Calculated properties

compound	space group	case	theory	atomic volume [A^3/atom]	experiment
trigonal TiOTe	P3m1	-	PBE	20.5	-
monoclinic lutetium niobate	P2/c	+1.5% (001) biaxial strain	r2SCAN	12.1	-
trigonal TiMoN2	P-3m1	-	rSCAN	9.8	-
rhombohedral BeMg3Hg3S7	R3m	-	SevenNet-0 (machine-learned potential)	23.4	-
Zr2Nb3C2N3	I4mm	-	PBE	11.6	-
orthorhombic V3Mn2Ga6	Pmmn	-	PBE	14.4	-
trigonal Mg2ZnO3	P-3m1	uniaxial [0001] strain of +1%	revPBE+D3(BJ)	9.6	-
VNbN2	P4/mmm	-	PBE	10.0	-
tetragonal Li2FeCoP2	P-4m2	-	WC	12.9	-
monoclinic PdNi3Ge4	Pm	at 5 GPa	PBE	14.1	-
orthorhombic PbCaO2	Pmma	-	PBE	16.8	-
half-Heusler TiCoAs	F-43m	-	PET-OMAD-S (machine-learned potential)	14.2	-
rhombohedral ordered AlP0.6As0.4	R3m	-	GFN1-xTB (tight binding)	21.5	-
orthorhombic potassium niobium oxide	-	-1% (100) biaxial strain	PBEsol	12.6	unstrained KNbO3 (Amm2): volume = 12.94 Å³/atom (diffraction)
orthorhombic W3Mo4	Fmmm	-	EAM (force field)	15.7	-
rhombohedral Si2CGe	R3m	-	PET-OMat-S (machine-learned potential)	16.1	-
rock-salt lead(II) selenide	Fm-3m	rock-salt (B1) input geometry	r²SCAN+rVV10+SOC	28.7	volume = 28.45 Å³/atom (120 K, diffraction)
TaVMoO8	Cm	at 10 GPa	PBEsol	12.5	-
CaF2-type cobalt disilicide	-	uniaxial [111] strain of +2%	SevenNet-0 (machine-learned potential)	12.9	unstrained CoSi2 (Fm-3m): volume = 12.87 Å³/atom (diffraction)
InAlSb2	P-4m2	-	PET-OMat-S (machine-learned potential)	33.2	-
monoclinic ordered WS1.5Se0.5	Cm	-2% (100) biaxial strain	GFN1-xTB (tight binding)	16.8	-
monoclinic WGeSi	C2/m	+1.2% (010) biaxial strain	PET-OMAD-S (machine-learned potential)	14.4	-
orthorhombic NiCo2B	Pnma	-	MACE-MPA-0 (machine-learned potential)	9.4	-
trigonal In3Al3N4P2	P3m1	-	MACE-MPA-0 (machine-learned potential)	16.0	-
tetragonal CuIn	P4/mmm	initial structure: P4/mmm	PBE	17.8	-
trigonal TiNbV2N4	P3m1	-	PBEsol	10.8	-
MgCd2TeO6	Fm-3m	-	SevenNet-l3i5 (machine-learned potential)	12.3	-
monoclinic Hf2TiVO8	Cm	uniaxial [001] strain of -0.75%	PBEsol	13.1	-
β′-MoO3	P21/c	-	r2SCAN	13.4	volume = 13.34 Å³/atom (diffraction)
tetragonal ordered Ga0.5Al0.5Sb	P-4m2	-1% (001) biaxial strain	PET-OMAD-S (machine-learned potential)	28.5	-
monoclinic Al2B4N5P	Cm	-	rVV10	12.4	-
hexagonal ordered MnS0.5Se0.5	P-6m2	at 4 GPa	PBEsol	13.2	-